Computed values

With RPBE, we obtain for Co₄Fe₅ [#139] (compare: elements) a volume V from the Hammer–Hansen–Nørskov functional (RPBE) of 11.84 Å³/atom, a formation energy computed using the RPBE functional of -0.061 eV per atom and a largest magnetic moment on any atom in GGA-RPBE of 2.82 Bohr magnetons.
With RPBE, we obtain for TlPdDy [#189] (compare: elements) (remark: 4f levels left out) a volume V from the Hammer–Hansen–Nørskov functional (RPBE) of 23.32 Å³/atom and a formation energy computed using the RPBE functional of -0.609 eV per atom. When it is measured, the volume is 21.39 Å³/atom (diffraction).
Calculations on Pb₂O₃ [#14] (compare: mixture) with RPBE yield a volume V from the Hammer–Hansen–Nørskov functional (RPBE) of 17.09 Å³/atom and a formation energy computed using the RPBE functional of -0.814 eV per atom. Measurements on it find a volume of 15.28 Å³/atom (diffraction) and a formation enthalpy of -491.7 kJ/mol (298 K).
Calculations on RhMg₆ [#63] (compare: elements) with RPBE yield a volume V from the Hammer–Hansen–Nørskov functional (RPBE) of 21.37 Å³/atom and a formation energy computed using the RPBE functional of -0.191 eV per atom.
Calculations on chalcopyrite GaCuTe₂ [#122] (compare: mixture) with RPBE yield a volume V from the Hammer–Hansen–Nørskov functional (RPBE) of 29.36 Å³/atom and a formation energy computed using the RPBE functional of -0.294 eV per atom. When it is measured, the formation enthalpy is -168.2 kJ/mol.
With RPBE, we obtain for TlCd₂Pd₅ [#139] (compare: mixture) a volume V from the Hammer–Hansen–Nørskov functional (RPBE) of 17.83 Å³/atom and a formation energy computed using the RPBE functional of -0.287 eV per atom.
Calculations on melilite-type ZnCa₂Si₂O₇ (compare: mixture) with RPBE yield a volume V from the Hammer–Hansen–Nørskov functional (RPBE) of 13.66 Å³/atom and a formation energy computed using the RPBE functional of -2.588 eV per atom. In experiments on it, the volume is 12.80 Å³/atom (diffraction).
With RPBE, we obtain for LaCu2In [Fm-3m] (compare: mixture) a volume V from the Hammer–Hansen–Nørskov functional (RPBE) of 21.30 Å³/atom and a formation energy computed using the RPBE functional of -0.279 eV per atom. Measurements on LaCu2In (Fm-3m) find a volume of 20.04 Å³/atom (diffraction).
Calculations on MgTaRu2 [Fm-3m] (compare: structure) with RPBE yield a volume V from the Hammer–Hansen–Nørskov functional (RPBE) of 15.63 Å³/atom and a formation energy computed using the RPBE functional of -0.325 eV per atom.
Calculations on orthorhombic PdGe (compare: elements) with RPBE yield a volume V from the Hammer–Hansen–Nørskov functional (RPBE) of 16.99 Å³/atom and a formation energy computed using the RPBE functional of -0.426 eV per atom. In experiments on it, the volume is 15.75 Å³/atom (diffraction).
With RPBE, we obtain for Y4Al2O9 [P21/c] (compare: mixture) a volume V from the Hammer–Hansen–Nørskov functional (RPBE) of 14.21 Å³/atom and a formation energy computed using the RPBE functional of -3.228 eV per atom. Experimentally, it has a volume of 13.60 Å³/atom (293 K, diffraction).